Simulation summary

Within r2SCAN, Nb2CoSi2 (Immm) is found to have a lattice parameter along the a axis of 3.591 Å, a cell parameter along the b axis of 5.023 Å, a unit-cell parameter c of 7.776 Å, a D_calc of 7.126 g cm⁻³, a mean nearest-neighbour (NN) spacing of 2.403 Å and an avg. distance from Nb to its 15 NNs of 2.909 Å. Within r2SCAN, Ba at the K position in K2NaRhH6 (P-3m1) (substitution level 1/12) is found to have a lattice parameter along the a axis of 5.799 Å, a unit-cell parameter c of 5.627 Å, an average distance from the dopant site to its 9 nearest neighbors of 2.792 Å and a relative variation of the volume per atom of -0.707 %. Within PBEsol, Au substituting for Ni (site 1 of 2) in CrRhNi6 (P-6m2) (1 in 18) is found to have a lattice parameter along the a axis of 5.022 Å, a unit-cell parameter c of 4.117 Å, an average distance from the dopant site to its 12 nearest neighbors of 2.584 Å and a relative variation of the volume per atom of 2.903 %. Within r2SCAN, La2RuAgC (P4/mmm) is found to have a lattice parameter along the a axis of 5.357 Å and a unit-cell parameter c of 3.900 Å. Ni3Cu (P4/mmm) was studied in r2SCAN, where its lattice parameter along the a axis equals 2.474 Å, its unit-cell parameter c equals 7.000 Å, its D_calc equals 9.284 g cm⁻³, its mean nearest-neighbour (NN) spacing equals 2.449 Å and its shortest interatomic contact equals 2.440 Å. Cl at the F position in Cs3SO4F (P-43m) (substitution level 1/4) was studied in r2SCAN, where its lattice parameter along the a axis equals 6.019 Å, its average distance from the dopant site to its 6 nearest neighbors equals 3.198 Å and its relative variation of the volume per atom equals 4.205 %. Within HSE06, Bi2SSe2 (Pnma) is found to have a lattice parameter along the a axis of 12.05 Å, a cell parameter along the b axis of 4.076 Å, a unit-cell parameter c of 11.44 Å, a D_calc of 7.186 g cm⁻³, a mean nearest-neighbour (NN) spacing of 2.705 Å and a shortest interatomic contact of 2.668 Å. Bi at the Sn position in inverse perovskite Yb3SnO (substitution level 1/8) was studied in r2SCAN (remark: doubtful), where its lattice parameter along the a axis equals 4.761 Å and its average distance from the dopant site to its 12 nearest neighbors equals 3.404 Å. CoPt3Se8 (R-3m) was studied in r²SCAN+rVV10, where its lattice parameter along the a axis equals 7.300 Å and its unit-cell parameter c equals 16.59 Å. Mo2VSe5Te (Cm) was studied in r²SCAN+D3(BJ), where its lattice parameter along the a axis equals 16.24 Å, its cell parameter along the b axis equals 3.347 Å, its unit-cell parameter c equals 7.651 Å, its D_calc equals 6.633 g cm⁻³, its mean nearest-neighbour (NN) spacing equals 2.523 Å and its β (conventional cell) equals 112.9 deg. Within PBEsol, Cd at the Ag position (next to 6 Ag and 6 Co) in Co5Ag2Cu (P3m1) (12.5% Cd-doped) is found to have a lattice parameter along the a axis of 2.588 Å, a unit-cell parameter c of 16.94 Å, an average distance from the dopant site to its 12 nearest neighbors of 2.674 Å and a relative variation of the volume per atom of 0.391 %. ordered ZrSe0.5S1.5 (Pm) was studied in r²SCAN+D3(BJ), where its lattice parameter along the a axis equals 5.949 Å, its cell parameter along the b axis equals 3.699 Å, its unit-cell parameter c equals 6.405 Å, its D_calc equals 4.213 g cm⁻³, its mean nearest-neighbour (NN) spacing equals 2.580 Å and its avg. distance from S to its 3 NNs equals 2.563 Å. Within r2SCAN, MgCd2Cu (Fmmm) is found to have a lattice parameter along the a axis of 6.012 Å, a cell parameter along the b axis of 6.065 Å, a unit-cell parameter c of 7.842 Å, a D_calc of 7.263 g cm⁻³, a mean nearest-neighbour (NN) spacing of 2.899 Å and an avg. distance from Cd to its 12 NNs of 2.939 Å. Sn at the Mo position in cubic perovskite BaMoO3 (substitution level 1/8) was studied in r2SCAN, where its lattice parameter along the a axis equals 4.051 Å, its average distance from the dopant site to its 6 nearest neighbors equals 2.035 Å and its relative variation of the volume per atom equals 1.032 %. In the lab, Fe2HfSi2 (Pbcm) shows a = 7.445, b = 7.054, c = 5.057 Å (orthorhombic HfFe2Si2 type, powder X-ray diffraction, on the paper's own axes). Fe2HfSi2 (Pbcm) was studied in PBEsol, where its lattice parameter along the a axis equals 7.352 Å, its cell parameter along the b axis equals 6.948 Å, its unit-cell parameter c equals 4.975 Å, its D_calc equals 9.053 g cm⁻³, its mean nearest-neighbour (NN) spacing equals 2.362 Å and its shortest interatomic contact equals 2.260 Å. Within r2SCAN, TiW5Cu2 (P-4m2) is found to have a lattice parameter along the a axis of 4.933 Å, a unit-cell parameter c of 4.886 Å, a D_calc of 15.28 g cm⁻³, a mean nearest-neighbour (NN) spacing of 2.524 Å and an avg. distance from Cu to its 12 NNs of 2.750 Å. Au at the Cu position (next to 3 Ca and 6 Mg) in CaMgCu (P31m) (substitution level 1/18) was studied in r2SCAN, where its lattice parameter along the a axis equals 7.466 Å, its unit-cell parameter c equals 4.241 Å, its average distance from the dopant site to its 9 nearest neighbors equals 2.905 Å and its relative variation of the volume per atom equals 0.335 %. Within r2SCAN, Sc2Ru3In (Cmmm) is found to have a lattice parameter along the a axis of 4.444 Å, a cell parameter along the b axis of 13.52 Å, a unit-cell parameter c of 3.258 Å, a D_calc of 8.620 g cm⁻³, a mean nearest-neighbour (NN) spacing of 2.755 Å and a shortest interatomic contact of 2.755 Å. Within PBEsol, Sc at the Pt position (11-fold site) in Pt2Si (P31m) (substitution level 1/18) is found to have a lattice parameter along the a axis of 6.469 Å, a unit-cell parameter c of 3.633 Å, an average distance from the dopant site to its 11 nearest neighbors of 2.873 Å and a relative variation of the volume per atom of 1.185 %. As measured, Sr3GeO (Pnma) has a = 7.15, b = 10.1, c = 7.13 Å (X-ray diffraction, on the paper's own axes). Within PBEsol, Sr3GeO (Pnma) is found to have a lattice parameter along the a axis of 7.087 Å, a cell parameter along the b axis of 10.02 Å, a unit-cell parameter c of 7.066 Å, a D_calc of 4.654 g cm⁻³, a mean nearest-neighbour (NN) spacing of 2.662 Å and a shortest interatomic contact of 2.537 Å. Within r2SCAN, Ge at the Pb position in LiZrRhPb (F-43m) (substitution level 1/8) is found to have a lattice parameter along the a axis of 6.488 Å, an average distance from the dopant site to its 8 nearest neighbors of 2.712 Å and a relative variation of the volume per atom of -1.628 %. C at the N position (site 3 of 5) in HfZrTi3N5 (R3m) (5% C-doped) was studied in r2SCAN, where its lattice parameter along the a axis equals 3.095 Å, its unit-cell parameter c equals 37.89 Å, its average distance from the dopant site to its 6 nearest neighbors equals 2.137 Å and its relative variation of the volume per atom equals 0.326 %. Pb at the Si position in Co2ZrSi2 (I4/mmm) (substitution level 1/10) was studied in r2SCAN, where its lattice parameter along the a axis equals 3.761 Å, its unit-cell parameter c equals 9.788 Å, its average distance from the dopant site to its 5 nearest neighbors equals 2.489 Å and its relative variation of the volume per atom equals 4.218 %. Within r2SCAN, Ga at the Sb position in La3Sb (Pm-3m) (substitution level 1/8) is found to have a lattice parameter along the a axis of 4.996 Å, an average distance from the dopant site to its 12 nearest neighbors of 3.479 Å and a relative variation of the volume per atom of -0.362 %.